Computed values

At the LDA level, MgZnO₂ (P4̄m2) shows a lowest ω_opt(Γ) (< 0 if imaginary) of 184.8 1/cm, a ⟨ε∞⟩ of 3.708, a long-wavelength refractive index n∞ averaged over polarisation directions of 1.925 and a Δn (ne − no) of -0.029. According to vdW-DF-cx, TiO₂-II (-3% isotropic strain within the (010) plane) has an orientationally averaged effective hole mass (harmonic average) of 1.106 m_e, a strain-induced change in total energy of 20.95 meV/atom and a half-trace of the in-plane stress tensor (compression negative) of -10.78 GPa. When unstrained TiO2 (anatase, I41/amd) is measured, the hole mass is 0.8 m_e (298 K). At the r2SCAN+rVV10 level, Al₂SeS (R3m) shows a mean atomic volume of 23.3 Å3/atom. According to PBEsol, Mn3Co3Ge2 (Amm2) has a computed bandgap energy of 0.00 eV. At the PBEsol level, Ba₂BiNbO₆ (I4/m) shows a mean atomic volume of 15.5 Å3/atom. According to PET-OMAD-S (machine-learned potential), WMoO₆ (Amm2) (sheared by +2.4% between the [100] and [010] axes) has a strain-induced change in total energy of 1.517 meV/atom and a σ_shear of 1.427 GPa. According to SCAN, B2 ZrRu has a formation enthalpy of -0.82 eV/atom. When ZrRu (Pm-3m) is measured, the formation enthalpy is -137 kJ/mol (calorimetry). At the LDA (VWN) level, Pd₆GeBi (R3̄m) shows a computed bandgap energy of 0.00 eV. According to LDA, Sc₆NiTe₂ (P6̄2m) has a density of states N(E) averaged over approximately EF ± 0.2 eV of 1.287 states/eV per atom. According to HSE06@PBE, MgCdSn₂O₆ (R3) (+0.5% isotropic strain within the (0001) plane) has a computed bandgap energy of 3.28 eV. According to PET-OMat-S (machine-learned potential), Te₂SeO₉ (P3̄m1) has a lowest ω_opt(Γ) (< 0 if imaginary) of -204.8 1/cm. According to CHGNet 0.3.0 (machine-learned potential), MgCdGa₂Al₂O₈ (Imm2) (+2% strain applied along the [100] axis) has a mean atomic volume of 10.9 Å3/atom.